First-principles data

Formula  Symmetry  Case  Functional  Remark  Result  experimental value
ZnTiCS  R3m  -  GGA-PBE  doubtful  electron effective mass 1.85 m0  -
ordered WSe1.5S0.5  Cm  -3% (100) biaxial strain  optB88-vdW  -  mean atomic volume 20 Å3/atom  -
ScGa2PO7  Cm  uniaxial strain ε = -1.5% along [010]  LDA  doubtful  directionally averaged hole effective mass (harmonic mean) 7.274 m0  -
CaF2-type CoSi2  -  -  RPBE  -  mean atomic volume 13 Å3/atom  volume = 12.87 Å³/atom (diffraction)
Ga2AlInAsP3  Cm  -  LDA  -  mean atomic volume 21 Å3/atom  -
ordered CdSe0.5Te0.5  P3m1  -  bond-order (force field)  -  mean atomic volume 31 Å3/atom  -
LuVIn  Fmm2  -  revPBE  -  electronic density of states near the Fermi level (within about 0.4 eV) 0.621 states/eV per atom; largest single-site spin moment (m_max) 2.652 μ_B  -
Ge2SeTe  P21/m  +1.2% shear strain between [010] and [100]  HSE06@PBE  -  calculated energy band gap 0.5 eV  -
SnZnO2  Pm  -  LDA  -  mean atomic volume 14 Å3/atom  -
MgPt2In3 intermetallic  R3m  -  PET-OMat-S (machine-learned potential)  -  formation enthalpy -0.6 eV/atom  -
GeZrO4  P-4m2  -  GGA-PBEsol  -  calculated energy band gap 0.9 eV  -
C  -  free-standing 2D crystal, biaxially strained in plane by -0.8%  r²SCAN  -  total energy per atom referenced to zero strain 4.723 meV per atom; avg. in-plane σ2D (tension > 0) -3.575 N/m  -
wurtzite BeTe  -  -1.5% (0001) biaxial strain  GGA-PBEsol  -  mean atomic volume 21 Å3/atom  -
Sn4S5Se2Te  Cm  -  r²SCAN  -  smallest first-neighbour distance of tin 2.582 Å; d_max from Sn to its first coordination shell 2.887 Å  -
magnesium sulfide (MgS)  P6_3mc  +2% (0001) biaxial strain  PET-OMat-S (machine-learned potential)  -  total energy per atom referenced to zero strain 5.461 meV per atom; average in-plane normal stress (+ tensile, − compressive) 1.859 GPa  -
Mn2FeCo9  P4/mmm  -  WC  -  electronic density of states near the Fermi level (within about 0.4 eV) 1.532 states/eV per atom; spin polarization near EF -14.83 %; largest single-site spin moment (m_max) 2.590 μ_B  -
ordered PbGe0.5Sn0.5  P3m1  -  PET-MAD-S 1.6 (machine-learned potential)  -  stiffness matrix element C44 12.23 GPa; Poisson's ratio νH in the Hill approximation 0.328; aggregate compressional wave velocity VP 2.930 km/s; transverse acoustic velocity vT in polycrystalline form 1.482 km/s; elastic Debye temperature θD 150.8 K  -
W2Ta2S5Se3  P3m1  -  vdW-DF-cx  doubtful: it includes the strain energy of another functional's geometry  formation enthalpy -1.0 eV/atom  -
BaHgPb intermetallic  C2/m  +4.5% (001) biaxial strain  SevenNet-0 (machine-learned potential)  -  mean atomic volume 37 Å3/atom  -
yttrium indium nitride (YIn2N3)  P-3m1  -  GGA-PBE  -  stiffness matrix element C33 292.1 GPa; stiffness matrix element C44 70.41 GPa; Poisson's ratio νH in the Hill approximation 0.272; aggregate compressional wave velocity VP 6.040 km/s; transverse acoustic velocity vT in polycrystalline form 3.380 km/s; elastic Debye temperature θD 469.2 K  -
B2 MnPt  Pm-3m  -  LDA  not the ground state  average vF 4.829 10⁵ m/s; spin polarization near EF -35.02 %; stiffness matrix element C11 116.9 GPa; stiffness matrix element C12 242.2 GPa; stiffness matrix element C44 116.4 GPa; largest single-site spin moment (m_max) 3.657 μ_B  MnPt (P4/mmm): ordered moment = 4.3 μB (powder, for Mn, 295 K, neutron diffraction)
rubidium tantalum niobium oxide (Rb2TaNbO6)  Pm  -  MACE-MPA-0+D3(BJ) (machine-learned potential)  -  lowest ω_opt(Γ) (< 0 if imaginary) -97.69 cm⁻¹  -
CuAu-ordered GaAlN2  P-4m2  -  HSE06@PBE  -  calculated direct gap Eg,dir 4.171 eV  -
cubic K2PtBr6  -  +1.2% [110]/[001] shear strain  TASK  -  electron effective mass 0.61 m0  -